When nitrogen on the sulfur site (NS) in Ag2B2SeS3 (C2) (Wyckoff position 2b at (0, 0.3, 0.5), most favourable chemical potential limit for the defect) is calculated with r2SCAN with HSE06 band edges, the formation energy with Fermi level at valence band top (charge 0) is 3.13 eV and the formation energy with Fermi level at valence band top (charge -1) is 3.21 eV.
We ran r2SCAN with HSE06 band edges on a gallium-site vacancy (VGa) in ordered Ga0.5Al1.5O3 (R-3) (growth conditions most conducive to defect formation) (remark: further charges may be stable) and found that its formation energy with Fermi level at valence band top (charge -2) is 9.27 eV and its formation energy with Fermi level at valence band top (charge -3) is 12.47 eV.
When Cs vacancy in Cs2LiScCl6 (R-3m) (site 6c at 0 0 0.29) is calculated with r2SCAN+rVV10 with HSE06 band edges (remark: further charges may be stable), the zero phonon line (electron capture at charge 0) is 4.12 eV, the relaxation energy (electron capture at charge 0) is 1.79 eV, the mean phonon energy (electron capture at charge 0) is 29 meV, the lower bound on the Huang Rhys factor (electron capture at charge 0) is 60.7, the classical barrier to nonradiative capture (electron capture at charge 0) is 0.76 eV and the emission peak if radiative (electron capture at charge 0) is 2.34 eV.
When the (1-12) surface plane of BaSrLaBiO6 (P-1) (2 O termination above O) is calculated with r²SCAN, the outer atoms move out from slab middle (O) is -0.41 Å.
When the (001) surface of open-framework Si (Si24) (Cmcm) (ending in Si over Si and Si, from the bulk band edges) is calculated with r²SCAN, the ionization energy is 4.76 eV. As measured, Si (Fd-3m) has an ionisation energy of 5.3 eV (single crystal, (001) face, clean 2x1 reconstructed surface, photoemission yield spectroscopy).
We ran HSE06 on the aluminum-carbon pair (AlSi–CSi) in β-Si3N4 and found that its transition level above valence band (0/-1) is 1.35 eV, its transition level below conduction band (0/-1) is 4.42 eV, its transition level above valence band (-1/-2) is 4.60 eV, its transition level below conduction band (-1/-2) is 1.17 eV, its transition level above valence band (-2/-3) is 4.68 eV and its transition level below conduction band (-2/-3) is 1.10 eV.
We ran CCSD(T) embedded in RPA+ on S(i) migration in bixbyite Y2O3 (+2 charge state) (remark: this method missed its lab check) and found that its migration barrier (in all three dimensions) is 1.32 eV.
We ran r2SCAN+U on the (10-2) surface plane of BaMnFeF7 (P2_1/c) (F termination above F, F and F) and found that its moment within spheres of topmost atoms (Fe) is 4.00 μB and its moment within spheres of topmost atoms (Mn) is 4.17 μB.
When O vacancy in monoclinic HfO2 (P21/c) is calculated with HSE06 (remark: shallow levels aren't counted), the highest stable charge is 2 e and the lowest stable charge is -2 e.
We ran r²SCAN on the (110) surface of ceria (CeO2) (Fm-3m) (ending in CeO2 over CeO2, from the bulk band edges) and found that its ionization energy is 5.43 eV. When CeO2 (Fm-3m) is measured, the ionisation energy is 7.7 eV (film, (111) face, photoelectron spectroscopy).
We ran r²SCAN on electron self-trapping in chromatite (CaCrO4) and found that its trapping energy is 0.30 eV, its level below conduction band is 1.11 eV, its distortion energy is 0.81 eV and its hopping barrier is 0.13 eV.
We ran r2SCAN with HSE06 band edges on lithium on the zinc site (LiZn) in CuZn2AlS4 (I-42m) (growth conditions most conducive to defect formation) (remark: further charges may be stable) and found that its formation energy with Fermi level in mid gap is -0.18 eV.
We ran r2SCAN with HSE06 band edges on cubic HfV2O7 (Pa-3) (remark: only lower bounds) and found that its n type limit below conduction band is 0.10 eV.
When the (10-4) surface plane of CaFeF5 (P2_1/c) (half a layer of F termination above half a layer of CaFeF, half a layer of F and 2 F) is calculated with r2SCAN+U, the filled surface states above valence top is 0.44 eV, the empty surface states below conduction bottom is 0.53 eV and the tensile surface stress averaged over directions is 0.4 N/m.
We ran r2SCAN with HSE06 band edges on fluorine on the oxygen site (FO) in Bi2S6O21 (P-1) (site multiplicity 2, Wyckoff letter i, coordinates 0.26, 0.72, 0.44) and found that its unpaired electrons (charge +1) is 0.00, its unpaired electrons (charge 0) is 1 and its unpaired electrons (charge -1) is 0.00.
We ran r2SCAN+rVV10 on the arsenic–indium anti-site defect pair in ordered InAs0.75P0.25 (Pmm2) (charge: 0) and found that its energy to exchange two nearby atoms is 2.90 eV.
We ran r2SCAN with HSE06 band edges on Zr on Sc's site in cubic Sc2O3 (Ia-3) (site 8a at 0 0 0, in the growth that favours it most) and found that its formation energy with Fermi level in mid gap is -1.37 eV.
When the (10-11) surface of ThAuSi (P-6m2) (ending in Au over Th) is calculated with r²SCAN, the work function is 3.40 eV.
We ran HSE06 on the phosphorus-hydrogen pair (P(Si)–H(i)) in Si2N2O (Cmc2_1) and found that its transition level above valence band (0/-2) is 5.25 eV and its transition level below conduction band (0/-2) is 1.36 eV.
We ran r2SCAN with HSE06 band edges on interstitial nitrogen (N(i)) in YSc5N6 (C2/m) (remark: further charges may be stable) and found that its unpaired electrons (charge +2) is 1, its unpaired electrons (charge +1) is 2 and its unpaired electrons (charge -1) is 0.00.
We ran HSE06 on the (110) surface plane of CoCrO4 (Cmcm) (O termination above Cr and 2 O, from the bulk band edges) and found that its electron affinity is 6.57 eV.
We ran PBE0 on the carbon-titanium pair (CN–TiAl) in wurtzite AlN and found that its transition level above valence band (+1/0) is 1.05 eV and its transition level above valence band (0/-1) is 5.08 eV.
We ran r²SCAN on the (100) surface plane of half-Heusler YPdSb (F-43m) (Pd termination above YSb, from the bulk band edges) and found that its ionization energy is 3.69 eV.
When the (01-18) surface plane of Mg4Pd3Au (R-3m) (Mg4Pd3Au termination above Mg4Pd3Au) is calculated with r²SCAN, the tensile surface stress averaged over directions is 1.4 N/m.